palladium nickel oxide PdNiO2 (space group R-3m), +1% biaxial strain in the (0001) plane by DFT-PBEsol → average DOS within approximately ±0.2 eV of the Fermi level 0.624 states/eV per atom, Fermi velocity averaged over the Fermi surface 3.075 10⁵ m/s, E_strain 2.019 meV/atom, average in-plane stress (σxx + σyy)/2 (tensile > 0) 2.984 GPa
C2NbSiTa2 (space group I4mm) by DFT-PBEsol → product of resistivity and electron mean free path in the ab plane 19.73 10⁻¹⁶ Ω m², c-axis resistivity–mean free path product 490.6 10⁻¹⁶ Ω m², ν (Hill average) 0.284, longitudinal wave speed cL in a polycrystal 5.870 km/s, transverse sound velocity vt of the polycrystalline aggregate 3.224 km/s, Debye temperature derived from elastic moduli 445.8 K
lead aluminum tantalum oxide Pb2AlTaO6 (space group Pmm2) by DFT-HSE06 → calculated minimum direct energy gap 2.576 eV
AsCuSe (space group Pnma), on the lattice of CuAsTe by DFT-r2SCAN → calculated energy band gap 0.0 eV
intermetallic Ti5Mo3 (space group P4/mmm) by PET-MAD-S 1.6 (machine-learned potential) → V/N 16 Å³/atom
niobium zirconium nitride NbZr3N4 (space group Pmmm) by DFT-PBEsol → average DOS within approximately ±0.2 eV of the Fermi level 0.353 states/eV per atom
aluminum tin telluride AlSnTe3 (space group P-31m), +2% biaxial strain in the (0001) plane, other dimensions held by LDA (VWN) → calculated minimum direct energy gap 0.513 eV
Al2NP (space group P3m1), -0.8% biaxial strain in the (11-20) plane by GAM (remark: without LO-TO splitting) → highest optical phonon frequency at Γ 639 1/cm
r-BN (space group R3m) by DFT-HSE06 → calculated minimum direct energy gap 6.104 eV [measured: BN (hexagonal (layered), P63/mmc): smallest direct gap = 6.42 eV (film, 300 K, photocurrent excitation spectroscopy)]
lutetium manganese nickel germanide Lu2MnNi3Ge4 (space group C222) by SevenNet-0 (machine-learned potential) → bulk elastic modulus 117 GPa
intermetallic PtAu3 (space group P4/mmm) by TPSS → V/N 17 Å³/atom
InMoO4F (space group C2/m), at 3 GPa by vdW-DF3-opt2 → calculated minimum direct energy gap 3.621 eV